Calculated properties

MoWS4 in C2/m, sheet, 3 layers / HSE06 / calculated smallest direct gap 2.133 eV; vs lab value: bulk Mo0.5W0.5S2 (alloy, 2H, P63/mmc): smallest direct gap 1.94 eV (80 K, reflectance spectroscopy)
Cs2PdI6 in I4/mmm, (100) surface, 17.7 Å film / PBEsol / calculated smallest direct gap 0.355 eV
ferroelectric sodium nitrite, (010) facet, 5.5 Å slab / r²SCAN / calculated smallest direct gap 2.987 eV; vs lab value: bulk NaNO2 (Imm2): optical gap 3.22 eV (77 K, optical absorption onset)
Sn2SSe in Pmn2_1, (100) facet, 4.1 Å slab / HSE06 / calculated smallest direct gap 1.585 eV
θ-Al2O3 in C2/m, (100) surface, 17.4 Å film / PBEsol / calculated smallest direct gap 4.297 eV; vs lab value: bulk Al2O3 (α, R-3c): band gap 8.8 eV (direct)
In3Al2As5 in Imm2 / PBEsol / calculated smallest direct gap 0.365 eV
MgCd3S2Se2 in Cm / HSE06@PBE / calculated smallest direct gap 2.064 eV
Lu2In3N5 in Immm, (010) surface, 9.5 Å film / LDA / calculated smallest direct gap 0.331 eV